Simulation summary

## LaSO in Cmce, #64
DFT (LDA) results
computed band gap: 1.37 eV
measured: optical gap 2.56 eV (the onset of absorption within the sulphur pairs, at an unstated temperature, by diffuse reflectance, on a powder)

## Pb$_4$SSe$_2$Te in Cmmm, #65, Pb$_{\mathrm{Te}}^{0}$, supercell of 32 atoms
DFT-r2SCAN results
M$_{tot}$ per cell: 2 Bohr magnetons
maximum atom-resolved spin moment: 0.580 Bohr magnetons

## Nb$_{15}$In in Pm$\bar{3}$m, #221, N$_{\mathrm{i}}^{0}$, supercell of 32 atoms
r2SCAN+D3(BJ)-ATM results
DOS near E$_F$ (about ±0.4 eV): 0.969 states/eV per atom

## Cu2MnSiS4 in I-42m
SevenNet-0 (machine-learned potential) results
formation energy: -0.51 eV per atom

## cinnabar (mercury sulfide)
HSE06+D3(BJ) results
computed largest gap near E$_F$: 2.150 eV
computed E$_{LUMO}$ − E$_{HOMO}$: 2.150 eV
measured: band gap 2.0 eV (α (cinnabar, hexagonal))

## Ba$_3$NiO$_4$ in R$\bar{3}$c, #167, B$_{\mathrm{Ni}}$, substituted fraction x = 1/4
DFT-HSE06 results
computed largest gap near E$_F$: 0.897 eV
computed E$_{LUMO}$ − E$_{HOMO}$: 0.875 eV
M$_{tot}$ per cell: 5 Bohr magnetons
maximum atom-resolved spin moment: 1.529 Bohr magnetons

## cerium diphosphide in P2$_1$/c, #14, (010) surface, 6.2-Å-thick slab
BEEF-vdW results
remark: doubtful
workfunction: 3.69 eV

## BaPd$_3$Ga$_2$ in P6/mmm, #191, V$_{\mathrm{Ba}}^{0}$, 36-atom cell, chemical potentials of the pure elements
r2SCAN+SOC results
remark: doubtful: it includes the strain energy of another functional's geometry
E$_f$: 2.16 eV

## TiRh$_2$Si in I4/mmm, #139, (100) surface, 3.9-Å-thick slab
DFT-HSE06 results
remark: doubtful: it includes the strain energy of another functional's geometry
γ$_{surf}$: 2.31 J/m2

## MgCoGa$_2$ in P2$_1$/c, #14, (010) surface, 10.7-Å-thick slab
DFT (LDA) results
DOS near E$_F$ (about ±0.2 eV): 0.520 states/eV per atom

## B2 ZnZr, O$_{\mathrm{i}}^{0}$, supercell of 32 atoms
DFT-PBEsol results
DOS near E$_F$ (about ±0.4 eV): 0.493 states/eV per atom

## Ga$_3$PSb$_2$ in P3m1, #156, V$_{\mathrm{Sb}}^{0}$ (site 2 of 2), 24-atom cell, chemical potentials of the pure elements
PET-OMat-S (machine-learned potential) results
E$_f$: 2.28 eV

## Pd$_6$B in C2/c, #15, H$_{\mathrm{i}}^{0}$, supercell of 42 atoms
DFT-r2SCAN results
maximum host-atom displacement: 0.046 angstrom

## Pd3CuSe6 in R3
optB88-vdW results
DOS near E$_F$ (about ±0.4 eV): 0.452 states/eV per atom

## Ca$_2$RhF$_8$ in C2/m, #12, (001) surface, 8.5-Å-thick slab
HSE12s results
remark: doubtful: this k-mesh is coarse for a metal
electron affinity χ: 5.50 eV

## Li$_2$BaSrSb$_2$ in P$\bar{3}$m1, #164
DFT-PBEsol results
Debye temperature from elastic wave velocities: 255.7 K

## Sc$_5$Si$_3$ in P6$_3$/mcm, #193, Nb$_{\mathrm{Sc}}$ (8-fold site), substituted fraction x = 1/30
DFT-r2SCAN results
DOS near E$_F$ (about ±0.4 eV): 0.618 states/eV per atom

## TiPt$_4$ in Imma, #74, (001) surface, 14.0-Å-thick slab
DFT-r2SCAN results
γ$_{surf}$: 1.94 J/m2

## Ru$_3$Ir in Pmmn, #59, (100) surface, 6.4-Å-thick slab
MS-B86bl results
workfunction: 5.13 eV

## ScZrZn2 in Cmcm, (010) surface, 14.0 Å film
DFT-PBEsol results
workfunction: 4.02 eV

## YbFe$_2$ in P6$_3$/mmc, #194, Co$_{\mathrm{Fe}}$ (site 1 of 2), 4.17% Co doping
DFT-PBEsol results
remark: doubtful
DOS near E$_F$ (about ±0.4 eV): 3.520 states/eV per atom
M$_{tot}$ per cell: 34.96 Bohr magnetons

## Cd7ZnSe5Te3 in Pm, P substituting for Se (site 2 of 5), 1 in 10
DFT-HSE06 results
remark: doubtful
computed largest gap near E$_F$: 1.157 eV
M$_{tot}$ per cell: 0.000 Bohr magnetons
maximum atom-resolved spin moment: 0.000 Bohr magnetons

## YNi$_2$Zn in Pmma, #51
DFT-HSE06 results
DOS near E$_F$ (about ±0.2 eV): 0.512 states/eV per atom

## NbCo$_7$ in Fm$\bar{3}$m, #225, Ta$_{\mathrm{Nb}}$, substituted fraction x = 1/4
DFT-PBEsol results
DOS near E$_F$ (about ±0.4 eV): 1.210 states/eV per atom
spin polarisation in the vicinity of the Fermi level: -38.09 %
M$_{tot}$ per cell: 32.85 Bohr magnetons
maximum atom-resolved spin moment: 1.744 Bohr magnetons